We ran PBE on sulfur substituting for phosphorus (site 2 of 3) in tetragonal Zn₃PbSn₂P₆ (space group P-4m2) (1 out of 12) and found that its lattice constant a is 4.101 Å, its lattice constant c is 17.09 Å, its mean distance from the doped site to its 4 nearest neighbours is 2.560 Å and its change in volume per atom is 1.256 %. When the (001) surface plane of tetragonal ordered Sc₀.₅In₀.₅N (space group I4₁/amd) (6.8 Å thin film) is calculated with optB86b-vdW, the ionization potential is 4.01 eV. We ran LDA on monoclinic B₂PN (space group Cm) (remark: doubtful: it includes the strain energy of another functional's geometry) and found that its formation energy is -0.65 eV per atom. When YZrCo6B4 (space group P6/mmm) is calculated with WC (remark: doubtful: it includes the strain energy of another functional's geometry), the formation energy is -0.60 eV per atom. We ran PBE+rVV10L on a two-dimensional (2D) nanosheet of Hf₂ZrS₄Te₂ and found that its ionization potential is 5.61 eV. When a neutral zirconium-site vacancy (site 2 of 2) in orthorhombic Zr₂NbMoN₄ (space group Pmm2) (relative to the pure elements, supercell of 32 atoms) is calculated with LDA, the formation energy is 4.22 eV. When rhombohedral Sb₂SeTe₂ (space group R-3m) is calculated with PBE+D2 (remark: doubtful: it includes the strain energy of another functional's geometry), the formation energy is -0.15 eV per atom. We ran SevenNet-0 (machine-learned potential) on beta-Si₃N₄ (space group P6₃/m) and found that its volume is 10.6 Å³ per atom. When it is measured, the volume is 10.39 Å³/atom (200 K, diffraction).